DFT results

| crystal | symmetry | system | functional | remark | result | lab value |
|---|---|---|---|---|---|---|
| Mo1 S4 W1 | - | two-dimensional structure | PW91 | - | conduction-band effective mass 0.40 m0 | - |
| Al2 As4 B1 Ga1 | Pmm2 | - | DFT (PBEsol) | without LO-TO splitting | maximum zone-center phonon frequency (no LO-TO splitting) 572 cm^-1 | - |
| Ge1 O4 Si1 | Cmmm | on the lattice of SnSiO4 | HSE06 hybrid DFT | - | computed lowest direct bandgap 2.939 eV | - |
| C1 Cr1 N1 Ru1 | P-6m2 | - | LAK | doubtful: it includes the strain energy of another functional's geometry | formation energy 0.40 eV/atom | - |
| Ga1 O3 Y1 | R32 | on the lattice of YAlO3 | DFT (PBE) | - | computed lowest direct bandgap 3.515 eV | - |
| Mg1 Te1 | Fm-3m | - | PW91 | - | computed lowest direct bandgap 2.032 eV | Mg1 Te1 (F-43m): band gap 3.6 eV |
| Zr3S4 | Cmmm | - | GFN1-xTB (tight binding) | - | atomic volume 21.7 Å3/atom | - |
| delafossite ScCuO2 | R-3m | +1.2% uniaxial strain along [0001] | PET-OMAD-S (machine-learned potential) | - | atomic volume 12.6 Å3/atom | unstrained ScCuO2 (R-3m): volume 12.75 Å³/atom (diffraction) |
| HgZnSSe | P3m1 | - | Stillinger-Weber (force field) | - | atomic volume 23.8 Å3/atom | - |
| Si4 Ta1 Ti2 Zr1 | Cmmm | - | DFT (PBE) | - | near-Fermi-level density of states (DOS, window half-width ≈ 0.4 eV) 0.562 states/eV per atom | - |
| Mo1 Nb2 S8 W1 | Pmm2 | - | GFN1-xTB (tight binding) | doubtful: it relaxed to a cell whose proportions differ from the given one's by over 8% | bulk modulus B 55 GPa | - |
| ZrTaGe2 | Pmmm | - | DFT (PBE) | - | Debye characteristic temperature from elastic data 315.6 K | - |
| ThGa2 | I41/amd | -0.8% biaxial strain in the (001) plane | DFT (PBEsol) | - | atomic volume 21.3 Å3/atom | unstrained ThGa2 (I41/amd): volume 22.10 Å³/atom (diffraction) |
| CuInS2 | P3m1 | - | PBE+D3 | - | computed electronic band gap 0.00 eV | CuInS2 (chalcopyrite, I-42d): band gap 1.5 eV (298 K) |
| W3GeSi5 | Imm2 | +1.6% biaxial strain in the (001) plane | DFT (PBE) | - | cell parameter a 3.301 angstrom; unit-cell parameter b 9.914 angstrom; c 7.889 angstrom; mass density 9.835 g/cm³; avg. NN distance r_NN 2.598 angstrom; shortest Ge–neighbor distance in the first coordination shell 2.629 angstrom | - |
| Ag1 Cs1 O1 | I4/mmm | - | DFT (PBE) | - | cell parameter a 10.42 angstrom; c 6.297 angstrom; mass density 4.991 g/cm³; avg. NN distance r_NN 2.393 angstrom; shortest O–neighbor distance in the first coordination shell 2.071 angstrom; longest O bond length in the first coordination shell 2.071 angstrom | a = 10.243, c = 6.168 Å (diffraction); Ag1 Cs1 O1 (KAgO type, I-4): density 5.26 g/cm³ (X-ray density) |
| In1 Li2 O4 Rh1 | P-3m1 | - | AM05 | doubtful | harmonic average of the effective mass of holes over crystal directions 7.168 m0 | - |
| YIn2N3 | C2/c | -1.5% biaxial strain in the (001) plane | DFT (PBEsol) | - | atomic volume 12.9 Å3/atom | - |
| Ga2 In1 N3 | P-3m1 | +1% uniaxial strain along [11-20] | DFT (PBE) | - | cell parameter a 3.124 angstrom; c 7.684 angstrom; mass density 7.524 g/cm³; avg. NN distance r_NN 2.168 angstrom; shortest In–neighbor distance in the first coordination shell 2.308 angstrom; longest In bond length in the first coordination shell 2.312 angstrom | - |
| In3 O6 Sc1 | R3 | - | MACE-MPA-0+D3(BJ) (machine-learned potential) | without LO-TO splitting | maximum zone-center phonon frequency (no LO-TO splitting) 600 cm^-1 | - |
| As2 In6 P1 Sb3 | Cm | +1% biaxial strain in the (100) plane | DFT (PBE) | - | atomic volume 27.1 Å3/atom | - |
| Hf3ZrO8 | Pmm2 | -1.5% biaxial strain in the (010) plane | DFT (PBEsol) | - | direction-averaged in-plane stress σ_ip (positive for tension) -4.890 GPa | - |
| Si1 Sn1 | I-4m2 | - | DFT (PBEsol) | - | atomic volume 21.0 Å3/atom | - |
| VReS4 | - | sheet | r2SCAN meta-GGA | - | computed electronic band gap 1.16 eV | - |
| ThCr2Si2-type LaCo2Si2 | I4/mmm | - | DFT (PBEsol) | - | cell parameter a 3.929 angstrom; c 10.08 angstrom; mass density 6.677 g/cm³; avg. NN distance r_NN 2.436 angstrom | a = 4.018, c = 10.08 Å (diffraction) |
| As1 Ga1 In1 P1 | Cm | -2.25% biaxial strain in the (001) plane, other dimensions held | PBEsol+D3 | - | strain-induced change in total energy 12.60 meV per atom; direction-averaged in-plane stress σ_ip (positive for tension) -3.958 GPa | - |
| Mn1 O2 | I4/m | spins ferromagnetic | PBE+U | - | maximum local spin moment 3.074 Bohr magnetons | Mn1 O2 (P42/mnm): ordered moment 2.34 μB (for Mn) |
| Mn1 S3 Sb1 | R-3 | -2.4% biaxial strain in the (0001) plane, other dimensions held | HSE06 hybrid DFT | - | computed lowest direct bandgap 1.157 eV; maximum local spin moment 3.280 Bohr magnetons | - |
| As1 Br1 Mn2 | P3m1 | at 1 GPa | rVV10 | - | computed electronic band gap 0.00 eV | - |
| anatase TiO2 | I4_1/amd | - | PBE0 | - | computed electronic band gap 4.36 eV | band gap 3.2 eV (anatase, bulk value) |
| Ge1 Mn1 Pd1 | P-62m | - | DFT (PBEsol) | doubtful: it includes the strain energy of another functional's geometry | formation energy -0.28 eV/atom | - |
| cubic HgF2 | - | - | GW (G0W0 from PBE) | - | computed electronic band gap 2.35 eV | - |